DFT results

lanthanum palladium iodide La6PdI10 [P-1] / HISS / computed bandgap energy E_g from HISS 0.27 eV / computed HISS minimum direct gap minus fundamental gap 0.06 eV
half-Heusler LiMgSb / HISS / computed bandgap energy E_g from HISS 1.87 eV / computed HISS minimum direct gap minus fundamental gap 0.96 eV
tetragonal CsAuCl3 perovskite [I4/mmm] / HISS / computed bandgap energy E_g from HISS 1.25 eV / computed HISS minimum direct gap minus fundamental gap 0.04 eV
bridgmanite (MgSiO3) / HISS / computed bandgap energy E_g from HISS 9.34 eV / computed HISS minimum direct gap minus fundamental gap 0.07 eV; vs experimental value: MgSiO3 (enstatite, Pbca): band gap = 8.8 eV (300 K, normal-incidence specular reflectance)
marshite (CuI) / HISS / computed bandgap energy E_g from HISS 3.23 eV / computed HISS minimum direct gap minus fundamental gap 0.00 eV; vs experimental value: band gap = 2.95 eV
chalcopyrite CuAlTe2 / HISS / computed bandgap energy E_g from HISS 2.56 eV / computed HISS minimum direct gap minus fundamental gap 0.01 eV; vs experimental value: band gap = 2.06 eV
thallium lead hafnium sulfide Tl2PbHfS4 [C2/c] / HISS / computed bandgap energy E_g from HISS 1.55 eV / computed HISS minimum direct gap minus fundamental gap 0.95 eV
KNaCaSn [F-43m] / HISS / computed bandgap energy E_g from HISS 1.23 eV / computed HISS minimum direct gap minus fundamental gap 0.47 eV